Simulation summary

## Bi2Fe4O9 (Pbam)
r2SCAN+U results
atomic volume: 13.7 Å^3/atom
experiment: volume 13.34 Å³/atom (diffraction)

## langasite-type Sr3Fe3TaSi2O14
HSE06 results
atomic volume: 13.5 Å^3/atom

## ScCuSi (P-62m)
r2SCAN results
atomic volume: 15.4 Å^3/atom

## Ti3SiO8 (P-43m)
r2SCAN results
atomic volume: 9.0 Å^3/atom